Computed values

W₂NbMoGe₂Si₆ (Pm) was studied in PET-MAD-S 1.6 (machine-learned potential), where its atomic volume equals 14 A^3/atom.
B2 TiRu (Pm-3m) (-1.2% uniaxial strain along [110]) was studied in PET-OMat-S (machine-learned potential), where its atomic volume equals 15 A^3/atom. Measurements on unstrained TiRu (Pm-3m) find a volume of 14.47 Å³/atom (diffraction).
MgZn₅O₆ (P3m1) ([11̄00] axis strained uniaxially by +2%) was studied in PBEsol, where its atomic volume equals 12 A^3/atom.
Within PBE, ordered ZnS₀.₅Se₀.₅ (R3m) ([0001] axis strained uniaxially by +0.8%) is found to have an atomic volume of 22 A^3/atom.
Within PBE, Sc₃Ga₂Al₃N₈ (Cm) is found to have an atomic volume of 10 A^3/atom.
ordered In₀.₅Al₀.₅N (P3m1) ([0001] axis strained uniaxially by -0.5%) was studied in SevenNet-l3i5 (machine-learned potential), where its atomic volume equals 13 A^3/atom.
Ta₃S₄ (C2/m) ([100] axis strained uniaxially by +2%) was studied in PBE, where its atomic volume equals 18 A^3/atom.
MnP-type palladium monosilicide was studied in LDA, where its atomic volume equals 14 A^3/atom. Experiment gives PdSi (Pnma) a volume of 14.65 Å³/atom (diffraction).
Within SevenNet-0 (machine-learned potential), ZrSiC2 (P3m1) is found to have an atomic volume of 13 A^3/atom.
antifluorite dimagnesium plumbide was studied in vdW-DF-cx, where its atomic volume equals 27 A^3/atom. In experiments on it, the volume is 26.38 Å³/atom (293 K, diffraction).
Within LDA, BaBi₃ (Pm3̄m) is found to have an atomic volume of 32 A^3/atom.
Within PBE, cubic strontium titanium trioxide (Pm3̄m) is found to have an atomic volume of 12 A^3/atom. In the lab, SrTiO3 (Pm-3m) shows a volume of 11.91 Å³/atom (diffraction).
Within SevenNet-0 (machine-learned potential), YCo₄Ni (P6̄m2) is found to have an atomic volume of 14 A^3/atom.
Within PBEsol, Cd₂InAl₃O₈ (Cm) (+4.5% equibiaxial strain in (001)) is found to have an atomic volume of 12 A^3/atom.
Within PBEsol, CdZn3 (Pmm2) (-0.8% uniaxial strain along [010]) (remark: doubtful: it relaxed to a cell whose proportions differ from the given one's by over 8%) is found to have an atomic volume of 15 A^3/atom.
Mo₂SSe₂Te (P3m1) (P3m1 ordering, 4% unlike pairs) was studied in r2SCAN+D3(BJ), where its atomic volume equals 21 A^3/atom.